Na2PbSnF6 [R3, no. 146]
functional: r2SCAN, static, by perturbation theory
powder d_eff in the static limit: 1.38 pm/V
directional maximum of static d_SHG for like polarizations: 1.98 pm/V

YRhB2 [Pnma, no. 62]
functional: r2SCAN
magnetic moment: 0.00 Bohr magnetons per atom

Cr3SbSe6 [R-3, no. 148]
functional: r2SCAN+rVV10
calculated density: 5.39 g cm⁻³
crystal binding energy relative to isolated atoms: 3.68 eV atom⁻¹

CdSnF6 [R-3, no. 148]
functional: r2SCAN
high-frequency relative permittivity: 2.20
lowest zone-center optical phonon frequency: 106 cm^-1
maximum zone-center phonon frequency with LO-TO splitting: 630 cm^-1

scandium difluoride [P-3m1, no. 164]
functional: r2SCAN+rVV10
remark: the magnetic order is undecided
magnetic moment: 0.00 Bohr magnetons per atom

holmium oxybromide [P4/nmm, no. 129]
functional: r2SCAN
high-frequency relative permittivity: 3.90

NiAs-type MgTe [P63/mmc], no spin
functional: r2SCAN
average volume per atom: 26.3 Å³/atom
observed: MgTe (P63mc): volume = 33.00 Å³/atom (diffraction)

LuTcMnAl [F-43m, no. 216]
functional: PBE
calculated band-gap energy: 0.00 eV

Bi2Sn2Se5 [C2/m, no. 12]
functional: r2SCAN+rVV10
remark: without LO-TO splitting
top zone-centre optical mode: 161 cm^-1

Li4Cu2SbAs [I-42d, no. 122]
functional: r2SCAN
max(⟨m_e*⟩, ⟨m_h*⟩): 0.39 mₑ

ScCoAl5 [P4/mmm, no. 123]
functional: PBE
formation energy from the elements: -0.48 eV atom⁻¹

MgZnAl2 [Cmcm, no. 63], wavelength: 532, thickness: 10
functional: PBEsol, for the best-conducting or the mean polarisation
lowest plasmon energy ħω_p (highest-conductivity or averaged polarization): 13.46 eV

LiPdAl2 [Fm-3m, no. 225]
functional: r2SCAN
plasma energy (minimum over polarisation directions): 7.27 eV
solar absorptivity of a planar surface: 34 %
plasmonic quality factor −ε_1/ε_2 at 633 nm: 0.34
reflectance at 633 nm: 32 %
T_vis (daylight, 10 nm thick film): 61 %
polarised reflectance contrast ΔR at 633 nm: 0 points

Cs2Pt3Pb2 [R-3m, no. 166]
functional: r2SCAN
formation energy from the elements: 0.10 eV atom⁻¹

Rb2Nb2OSe5 [P21]
functional: DD-r2SCANH with spin-orbit coupling
calculated band-gap energy: 2.04 eV

LiLaHoAl [F-43m, no. 216]
functional: r2SCAN
remark: 4f levels left out
calculated band-gap energy: 0.00 eV

AcNi2As2 [I4/mmm, no. 139]
functional: r2SCAN
formation energy from the elements: -0.84 eV atom⁻¹

chalcopyrite copper aluminum diselenide
functional: r2SCAN
magnetic moment: 0.00 Bohr magnetons per atom

CaPtGe [Pnma, no. 62]
functional: PBEsol
magnetic moment: 0.00 Bohr magnetons per atom

Sr3Ca2SnS6 [P1]
functional: r2SCAN
calculated density: 3.50 g cm⁻³
decomposition energy (negative if stable): 34 meV atom⁻¹
crystal binding energy relative to isolated atoms: 4.65 eV atom⁻¹

TlCuTe [Pnma]
functional: r2SCAN+rVV10
magnetic moment: 0.00 Bohr magnetons per atom

Na2CuSbCl6 [R3, no. 146]
functional: r2SCAN+rVV10
magnetic moment: 0.00 Bohr magnetons per atom

SnP2S6 [Fdd2, no. 43]
functional: r2SCAN
high-frequency relative permittivity: 4.88
observed: SnP2S6 (R3): electronic permittivity = 4.551 (single crystal, along c, constant term A)

SrMgIn8 [P4/m, no. 83], wavelength: 633, thickness: 10
functional: PBEsol, for the best-conducting or the mean polarisation
lowest plasmon energy ħω_p (highest-conductivity or averaged polarization): 10.82 eV